DFT results

Q: What does r2SCAN+rVV10 give for Ag2PbPI (P3m1)?
A: The energy of formation is -0.19 eV/atom.

Task: estimate the rev-vdW-DF2 result for Nb2Mo2GeSi7 (P4mm).
Answer: energy of formation -0.35 eV/atom

Q: What does LDA give for TaTiSi2 (Cmmm)?
A: The energy of formation is -0.46 eV/atom.

Q: What does MS2 give for ScInAl2N4 (P1) (P1 order with 56% unlike pairs) (remark: doubtful: it includes the strain energy of another functional's geometry)?
A: The energy of formation is -1.14 eV/atom.

Q: What does r²SCAN give for Mg4HfSnO8 (P2/m)?
A: The energy of formation is -2.92 eV/atom.

Q: What does GGA-PBE give for HfFe6Ge6-type LuMn6Sn6 (ferromagnetic order)?
A: The energy of formation is -0.13 eV/atom.

Task: estimate the GGA-PBE result for SrCaHfIrO6 (I-4) (remark: doubtful: it includes the strain energy of another functional's geometry).
Answer: energy of formation -2.51 eV/atom

Q: What does GGA-PBEsol give for Ge2N2O (Cmc2_1)?
A: The energy of formation is -0.65 eV/atom.

Experimentally, SiO2 (P41212) has a formation enthalpy of -908.3 kJ/mol (298 K).
Task: estimate the r²SCAN result for low cristobalite (SiO2) (remark: doubtful: it includes the strain energy of another functional's geometry).
Answer: energy of formation -3.04 eV/atom

Q: What does PBEsol+D3(BJ) give for Ga4Al4N7As (Pm) (remark: doubtful: it includes the strain energy of another functional's geometry)?
A: The energy of formation is -0.80 eV/atom.

Task: estimate the GGA-PBE result for Li4AsH (I4_1/a).
Answer: energy of formation -0.54 eV/atom

Task: estimate the rev-vdW-DF2 result for ReSSe (R3m).
Answer: energy of formation -0.26 eV/atom

Task: estimate the rev-vdW-DF2 result for MoZrTe4 (P-6m2).
Answer: energy of formation -0.47 eV/atom

Q: What does MACE-MPA-0 (machine-learned potential) give for Na2TaBiO6 (P4/mmm)?
A: The energy of formation is -1.96 eV/atom.

Task: estimate the LDA result for W3MoGeSi7 (Cm) (remark: doubtful: it includes the strain energy of another functional's geometry).
Answer: energy of formation -0.41 eV/atom

Q: What does PET-OMat-S (machine-learned potential) give for FeNiZnPb (P4mm)?
A: The energy of formation is 0.28 eV/atom.

Q: What does r²SCAN give for HfWCSi (R3m) (remark: doubtful: it includes the strain energy of another functional's geometry)?
A: The energy of formation is -0.31 eV/atom.

Task: estimate the GGA-PBEsol result for ZrCuSi2 (P4/nmm).
Answer: energy of formation -0.62 eV/atom

Q: What does PET-OMat-S (machine-learned potential) give for Mn5Pt3Ni2 (P4/mmm)?
A: The energy of formation is -0.25 eV/atom.

Task: estimate the SevenNet-0 (machine-learned potential) result for SrLaAlO4 (I4mm).
Answer: energy of formation -3.19 eV/atom

Q: What does GGA-PBEsol give for ScBi2AlO6 (R3) (remark: doubtful: it includes the strain energy of another functional's geometry)?
A: The energy of formation is -2.27 eV/atom.

Q: What does RPBE give for Li2PdBr4 (P4/mmm)?
A: The energy of formation is -0.90 eV/atom.

Q: What does GGA-PBEsol give for PdCuSn8 (C222)?
A: The energy of formation is -0.16 eV/atom.

Task: estimate the r2SCAN+rVV10 result for KLaHf2O6 (Amm2) (remark: doubtful: it includes the strain energy of another functional's geometry).
Answer: energy of formation -3.60 eV/atom